DFT results

Crystal & Symmetry & Case & Theory & Remark & Result & measured \\
\hline
Ti3TaC & C2/m & Si at the C position (SiC), substituted fraction x = 1/6 & HSE & - & density of states within about 0.4 eV of the Fermi level 0.617 states/eV per atom & - \\
Sc2GeSe4 & R3m & neutral Sc vacancy (VSc) (site 2 of 2), 28-atom supercell, referenced to the pure elements & r²SCAN+D3(BJ) & - & formation energy 4.9 eV & - \\
ZnReF6 & R-3 & O at the F position (OF), 4.17% O-doped & r²SCAN & - & net spin moment of the cell 9 μB; largest spin moment on one atom 1.783 μB & - \\
MgB2F8 & C2/m & sheet, 1 layer & PBEsol+D3(BJ) & - & electron affinity 2.2 eV & - \\
TaIr & P4/mmm & (110) surface, 10.1 Å film & HSE & doubtful: it includes the strain energy of another functional's geometry & surface energy 3.4 J/m2 & - \\
Pd3Al & I4/mcm & - & HSE & - & theoretical band gap 0.0 eV & - \\
BSi2P & I-42d & - & GGA-PBEsol & - & formation energy -0.2 eV/atom & - \\
Ta3Ni2 & I4/mmm & (110) slab, d_slab = 6.7 Å & GGA-PBEsol & - & work function 4.6 eV & - \\
Hf4FeSi & P4/mcc & (110) slab, d_slab = 9.0 Å & DFT-LDA & - & work function 2.9 eV & - \\
wurtzite-stannite Cu2ZnSiSe4 & - & Pb at the Si position (PbSi), substituted fraction x = 1/4 & HSE & doubtful & theoretical widest gap near the Fermi level 0.776 eV & undoped Cu2ZnSiSe4 (wurtz-stannite, Pmn21): band gap 2.2 eV (indirect, E parallel to c, extrapolated to 0 K) \\
Cr2AlC & R3m & - & r²SCAN & - & formation energy -0.1 eV/atom & - \\
CuZnGaSe3 & Cm & - & TASK & - & theoretical widest gap near the Fermi level 0.921 eV; theoretical gap between filled and empty levels 0.921 eV & - \\
Lu2BiO2 & I4/mmm & (101) surface, 3.6 Å film & HSE & - & density of states within about 0.2 eV of the Fermi level 0.287 states/eV per atom & - \\
Ta6RhPt5 & Immm & - & PET-OMat-S (machine-learned potential) & - & bulk modulus 232 GPa & - \\
Ba3Ga2Ge2 & Immm & (010) slab, d_slab = 12.4 Å & WC & - & density of states within about 0.2 eV of the Fermi level 0.527 states/eV per atom & - \\
Ni2SnSb & P-6m2 & (11-20) slab, d_slab = 3.9 Å & r²SCAN+rVV10 & - & surface energy 1.2 J/m2 & - \\
Ca5Ir3S9O3 & P-62m & - & r²SCAN & doubtful & formation energy -1.3 eV/atom & - \\
RhPt2Cu5 & I4/mmm & neutral Cu-on-Pt antisite defect (CuPt), 32-atom supercell, referenced to the pure elements & HSE & doubtful: it includes the strain energy of another functional's geometry & formation energy 0.2 eV & - \\
VNbO4 & Pmma & - & PBEsol+DMFT & - & largest lasting moment of a d shell in the paramagnet 1.878 μB; largest instantaneous moment of a d shell 2.157 μB & - \\
β-InSe & - & Lu at the In position (LuIn), substituted fraction x = 1/16 & CAM-B3LYP & - & theoretical widest gap near the Fermi level 3.259 eV; theoretical gap between filled and empty levels 3.259 eV & undoped InSe (P63/mmc): band gap 1.34 eV (12 K, photoluminescence) \\
PbSnO3 & R-3 & Sb at the Sn position (SbSn), substituted fraction x = 1/8 & r²SCAN & doubtful & substitution energy 2.3 eV & - \\
Rb2PdH2 & I4/mmm & - & AM05 & - & volume 24 Å³/atom & - \\
Ag2CdSnSe4 & Pm & - & HSE & - & theoretical gap between filled and empty levels 0.024 eV & - \\
Sr2Pd2Si3Ge3 & C2 & - & GGA-PBEsol & - & density of states within about 0.4 eV of the Fermi level 0.335 states/eV per atom; energy of mixing from SrPdSi3 and SrPdGe3 in the I4mm structure 6.814 meV/atom & - \\